{"formula": "Mo2PtB2", "sg": "Immm", "case": "on the lattice of Mo2CoB2", "xc": "hybrid DFT (HSE06)", "calculated band gap [eV]": 0.00}
{"formula": "LaLuS2", "sg": "R3m", "xc": "hybrid DFT (HSE06)", "calculated band gap [eV]": 0.00}
{"formula": "Ti4PtLi", "sg": "P4/mmm, tetragonal", "xc": "hybrid DFT (HSE06)", "remark": "doubtful: it relaxed to a cell whose proportions differ from the given one's by over 8%", "calculated band gap [eV]": 0.00}
{"formula": "CaIn2SnO6", "sg": "R3, rhombohedral", "case": "at 12 GPa", "xc": "hybrid DFT (HSE06)", "calculated band gap [eV]": 3.84}
{"formula": "La3AsS2", "sg": "Immm, orthorhombic", "xc": "hybrid DFT (HSE06)", "calculated band gap [eV]": 0.00}
{"formula": "SrPt2GaAl", "sg": "I-4m2", "xc": "hybrid DFT (HSE06)", "calculated band gap [eV]": 0.00}
{"formula": "Zn3S2Te", "sg": "I-4m2", "case": "+2.4% biaxial strain in the (001) plane", "xc": "hybrid DFT (HSE06)", "calculated band gap [eV]": 2.19}
{"formula": "Ga3AlSb4", "sg": "Amm2", "case": "+2.4% uniaxial strain along [001]", "xc": "WC", "calculated band gap [eV]": 0.00}
{"formula": "MgZrTeO6", "sg": "P312", "case": "+3% biaxial strain in the (11-20) plane", "xc": "DFT (PBEsol)", "calculated band gap [eV]": 2.27}
{"formula": "osmium dioxide", "sg": "P4_2/mnm, tetragonal", "case": "+5.4% shear, axes [110] and [001]", "xc": "DFT (r2SCAN)", "calculated band gap [eV]": 0.00}
{"formula": "CaAgRhH6", "sg": "F-43m, cubic", "case": "[001] axis strained uniaxially by -1.5%", "xc": "hybrid DFT (HSE06)", "calculated band gap [eV]": 3.32}
{"formula": "TaAlCu4", "sg": "F-43m", "xc": "PBEsol+SOC", "calculated band gap [eV]": 0.00}
{"formula": "In4AsPSb2", "sg": "I-4, tetragonal", "case": "[001] axis strained uniaxially by -1%", "xc": "hybrid DFT (HSE06)", "calculated band gap [eV]": 0.48}
{"formula": "Cs3At2IBr3Cl3", "sg": "Cm, monoclinic", "xc": "M11", "calculated band gap [eV]": 7.64}
{"formula": "BaAu", "sg": "P6_3/mmc, hexagonal", "xc": "r²SCAN+rVV10", "calculated band gap [eV]": 0.00}
{"formula": "GeSi7", "sg": "P3m1", "case": "-1.5% biaxial strain in the (10-10) plane, other dimensions held", "xc": "hybrid DFT (HSE06)", "calculated band gap [eV]": 0.76}
{"formula": "Ga2AlPAs2", "sg": "P3m1, trigonal", "xc": "GW (G₀W₀@r²SCAN)", "calculated band gap [eV]": 1.94}
{"formula": "YCd2SbO6", "sg": "R3, rhombohedral", "xc": "hybrid DFT (HSE06)", "calculated band gap [eV]": 3.54}
{"formula": "rutile germanium oxide", "xc": "WC", "calculated band gap [eV]": 1.73, "experimental value": "band gap = 4.68 eV (rutile, 10 K, optical absorption)"}
{"formula": "Na3SbS2Se2", "sg": "Fmm2", "xc": "hybrid DFT (HSE06)", "calculated band gap [eV]": 2.47}
{"formula": "MgHg2ZnSe4", "sg": "R3m, rhombohedral", "xc": "hybrid DFT (HSE06)", "calculated band gap [eV]": 0.91}
{"formula": "BaAgGa3", "sg": "I4mm, tetragonal", "case": "(001) in-plane biaxial strain of +2.4%, no out-of-plane cell relaxation", "xc": "BLYP", "calculated band gap [eV]": 0.00}
{"formula": "In2Te2BrI", "sg": "Cm, monoclinic", "xc": "RS-DDH", "calculated band gap [eV]": 2.42}
{"formula": "rock-salt cadmium(II) oxide", "case": "(110) in-plane biaxial strain of -2.25%, no out-of-plane cell relaxation", "xc": "mBEEF", "remark": "doubtful: the gap is so narrow that the bands may be crossed or inverted", "calculated band gap [eV]": 0.14, "experimental value": "unstrained CdO (Fm-3m): band gap = 0.84 eV (100 K, thermoreflectance)"}